Computed values

compound & space group & experiment & functional & result \\
\hline
Cs3NpCl6 & C2/m & - & r2SCAN+rVV10 shifted to the HSE06 gap & nb(589 nm) 1.61; 589 nm refractive index for polarization 60° off the c-axis 1.62; index of refraction at 589 nm along a principal axis tilted 30° from a 1.63 \\
K2TeSe4 & C2/m & - & r2SCAN+rVV10 shifted to the HSE06 gap & refractive index n for 589 nm light polarised nearly normal to the b–c plane 3.15; nb(589 nm) 3.53; 589 nm refractive index for polarization 7° off the c-axis 3.87 \\
C9H9Br3N2O3 & P-1 & - & r2SCAN+rVV10 shifted to the HSE06 gap & 589 nm refractive index for polarization 47° off the c-axis 1.56; refractive index n at 33° from [010] (λ = 589 nm) 1.89; index of refraction at 589 nm along a principal axis tilted 49° from a 1.96 \\
Er(ClO4)3·H2O & P-1 & - & r2SCAN shifted to the HSE06 gap & index of refraction at 589 nm along a principal axis tilted 47° from a 1.62; refractive index n at 18° from [010] (λ = 589 nm) 1.63; index of refraction at 589 nm along a principal axis tilted 46° from a 1.64 \\
FrRbS2 & Imm2 & - & r2SCAN+rVV10 shifted to the HSE06 gap & index of refraction along a at a wavelength of 589 nm 1.78; nb(589 nm) 1.99; RI at 589 nm (along c) 1.78 \\
La2HfO5 & C2/c & - & r2SCAN shifted to the HSE06 gap & n(589 nm) nearly ⊥ ab 2.03; nb(589 nm) 2.06; index of refraction at 589 nm along a principal axis tilted 5° from a 2.06 \\
C14H14B2N2NiO8S4 & P-1 & - & r2SCAN+rVV10 shifted to the HSE06 gap & refractive index n at 48° from [010] (λ = 589 nm) 1.84; index of refraction at 589 nm along a principal axis tilted 41° from a 2.10; refractive index n at 43° from [010] (λ = 589 nm) 2.52 \\
At2Cl & C2 & - & r2SCAN shifted to the HSE06 gap + spin-orbit coupling & index of refraction at 589 nm along a principal axis tilted 5° from a 2.34; nb(589 nm) 3.68; n(589 nm) nearly ⊥ ab 4.12 \\
RbCo2SnCl8 & R-3 & - & r2SCAN+U+rVV10 shifted to the HSE06 gap & ordinary index no at 589 nm (E ⊥ c) 2.07; RI at 589 nm (along c) 2.10 \\
nickel selenate (NiSeO4) & Pmn21 & - & r2SCAN+U shifted to the HSE06 gap & index of refraction along a at a wavelength of 589 nm 1.85; nb(589 nm) 1.94; RI at 589 nm (along c) 1.95 \\
RbCoFeCl6 & C2 & - & r2SCAN+U+rVV10 shifted to the HSE06 gap & RI at 589 nm (along c) 1.84; nb(589 nm) 1.91; index of refraction along a at a wavelength of 589 nm 1.91 \\
La3AmZr4O14 & R-3m & - & r2SCAN shifted to the HSE06 gap & ordinary index no at 589 nm (E ⊥ c) 1.98; RI at 589 nm (along c) 1.99 \\
K2CeCuCl8 & P-1 & - & r2SCAN+rVV10 shifted to the HSE06 gap & index of refraction at 589 nm along a principal axis tilted 21° from a 1.79; refractive index n at 38° from [010] (λ = 589 nm) 1.92; n(589 nm) nearly ⊥ ab 2.01 \\
NaBiWO4(SeO4) & I-4 & - & r2SCAN shifted to the HSE06 gap & ordinary index no at 589 nm (E ⊥ c) 2.09; RI at 589 nm (along c) 2.08 \\
TiSeO3F2 & P21/c & - & r2SCAN+rVV10 shifted to the HSE06 gap & 589 nm refractive index for polarization 26° off the c-axis 1.92; index of refraction at 589 nm along a principal axis tilted 48° from a 1.93; nb(589 nm) 2.08 \\
CsLaCdO3 & P21/m & - & r2SCAN shifted to the HSE06 gap & index of refraction at 589 nm along a principal axis tilted 33° from a 1.84; nb(589 nm) 1.91; 589 nm refractive index for polarization 51° off the c-axis 2.00 \\
Rb2PbNpS4 & P2/m & - & r2SCAN+rVV10 shifted to the HSE06 gap & n(589 nm, E ⊥ ab) 2.33; nb(589 nm) 2.65; index of refraction along a at a wavelength of 589 nm 2.70 \\
C36H42O2 & P-1 & - & r2SCAN+rVV10 shifted to the HSE06 gap & index of refraction at 589 nm along a principal axis tilted 19° from a 1.60; 589 nm refractive index for polarization 24° off the c-axis 2.08; refractive index n at 18° from [010] (λ = 589 nm) 2.20 \\
molybdenum ditelluride (MoTe2) & P63mc & MoTe2 (2H, P63/mmc): refractive index = 4.84 (at 1550 nm, in the basal plane, spectroscopic ellipsometry), refractive index = 3.3 (at 1550 nm, along c, spectroscopic ellipsometry) & r2SCAN+rVV10 shifted to the HSE06 gap & ordinary index no at 589 nm (E ⊥ c) 5.02; RI at 589 nm (along c) 4.17 \\
Np2H2IBr3 & P3m1 & - & r2SCAN+rVV10 shifted to the HSE06 gap & ordinary index no at 589 nm (E ⊥ c) 2.21; RI at 589 nm (along c) 2.13 \\
ZrI2Cl & Amm2 & - & r2SCAN+rVV10 shifted to the HSE06 gap & index of refraction along a at a wavelength of 589 nm 0.76; nb(589 nm) 2.19; RI at 589 nm (along c) 2.28 \\
K6MnS4 & P63mc & - & r2SCAN+rVV10 shifted to the HSE06 gap & ordinary index no at 589 nm (E ⊥ c) 1.95; RI at 589 nm (along c) 1.93 \\
C2H10F7N2Ta & C2/c & - & r2SCAN+rVV10 shifted to the HSE06 gap & 589 nm refractive index for polarization 29° off the c-axis 1.50; nb(589 nm) 1.50; index of refraction at 589 nm along a principal axis tilted 46° from a 1.52 \\
Ca3Co2Te2O12 & P1 & - & r2SCAN+U shifted to the HSE06 gap & index of refraction at 589 nm along a principal axis tilted 43° from a 2.11; 589 nm refractive index for polarization 5° off the c-axis 2.16; refractive index n at 45° from [010] (λ = 589 nm) 2.47 \\